First-principles data

crystal, space group, system, functional, remark, result, expt.
LuGaCl6, C2, -, HSE06+D3, -, average nearest-neighbor distance at the 6-coordinate Lu site 2.597 Å, -
Ni3HgAl2, P4/mmm, -, LAK, -, density of states within about 0.2 eV of the Fermi energy 0.464 states/eV per atom, -
MnIn2S2Se2, C2, spins up-up-down, HSE03, -, largest local spin magnetic moment μ_spin 4.417 Bohr magnetons; energy difference ΔE with respect to the FM-initialised solution -2.763 meV per Mn atom, -
Ta2Pb, I4/mmm, -, r2SCAN+SOC, -, heat of formation 0.28 eV/atom, -
AsS2, P42nm, -, TASK, -, density of states within about 0.4 eV of the Fermi energy 0.187 states/eV per atom, -
RuNi5, Amm2, +3.6% biaxial strain in the (010) plane, MACE-MPA-0 (machine-learned potential), -, volume 12.0 Å³/atom, -
SiC (silicon carbide), P3m1, +1% uniaxial strain along [1-100], PET-OMAD-S (machine-learned potential), -, volume 10.4 Å³/atom, "unstrained SiC (51-layer polytype, R3m): volume = 10.34 Å³/atom (diffraction)"
IF5, Cmc21, +1% biaxial strain in the (001) plane, rev-vdW-DF2, -, calculated bandgap 4.23 eV, -
Hf4Zn2Sn5, P2/m, -, SevenNet-l3i5 (machine-learned potential), -, heat of formation -0.20 eV/atom, -
As2Se3 (arsenic triselenide), -, "nanosheet, +2.4% biaxial strain in its plane", rev-vdW-DF2, -, calculated Eg^dir 0.753 eV, -
HfTiGe2O8, Imm2, +0.75% biaxial strain in the (001) plane, r²SCAN, -, energy relative to the unstrained structure 1.324 meV per atom; average in-plane stress (tensile positive) 2.777 GPa, -
RbKCu4Cl4I2, Pm, -, HSE, -, lattice parameter along the a axis 7.391 Å; cell parameter along the b axis 5.454 Å; lattice constant c 9.046 Å; theoretical density 3.793 g/cc; average nearest-neighbor distance 2.561 Å; lattice angle β of the conventional cell 111.6 °, -
Ba2NiO3F, P4/nmm, -, PET-OMat-S (machine-learned potential), -, G_VRH 36.57 GPa; VRH-averaged elastic modulus E 94.67 GPa; single-crystal elastic constant C11 135.9 GPa; single-crystal elastic constant C12 59.52 GPa; single-crystal elastic constant C13 49.28 GPa; single-crystal elastic constant C33 109.3 GPa, -
Mg5NiIn, P4/mmm, +0.75% biaxial strain in the (001) plane, LDA, -, density of states within about 0.2 eV of the Fermi energy 0.401 states/eV per atom, -
Mg2V3O8, C2/m, -, r²SCAN, -, volume 10.3 Å³/atom, -
GaAl2Sb3, P63mc, -, LDA, doubtful: it includes the strain energy of another functional's geometry, heat of formation -0.13 eV/atom, -
FeCo2Pt5, Imma, -, PET-OMat-S (machine-learned potential), -, G_VRH 92.63 GPa; VRH-averaged elastic modulus E 228.4 GPa; highest phonon frequency at q = 0 for the cell used in the calculation 222.3 cm^-1; total energy with respect to the Cmmm-ordered phase -12.55 meV per atom; polycrystalline Poisson's ratio ν (Hill average) 0.233; polycrystalline longitudinal elastic wave velocity vl 3.977 km/s, -
V2N (divanadium nitride), I4_1/amd, -, WC, -, density of states within about 0.2 eV of the Fermi energy 0.904 states/eV per atom, -
RuAg2O2F4, C2/m, -3% biaxial strain in the (010) plane, r²SCAN, -, volume 14.1 Å³/atom, -
Sc5GeSeS4, C2/m, -, r²SCAN, -, minimum distance from Se to its nearest neighbors 2.633 Å; longest Se–neighbour distance in the first coordination sphere 2.690 Å, -
C7H7NO2Te4, P2_1/c, -, PBEsol+D3(BJ), doubtful: it includes the strain energy of another functional's geometry, heat of formation 0.04 eV/atom, -
InAl5P2Sb4, Cm, -, HSE, -, calculated Eg^dir 0.990 eV, -
CaCuOSe, P4/nmm, -, SevenNet-0 (machine-learned potential), -, heat of formation -1.16 eV/atom, -
Fe4IrNiSi2, P-4m2, -, PBEsol+DMFT, -, maximum long-time d-shell magnetic moment in the paramagnetic phase 2.407 Bohr magnetons; max. d-shell μ_inst 2.647 Bohr magnetons, -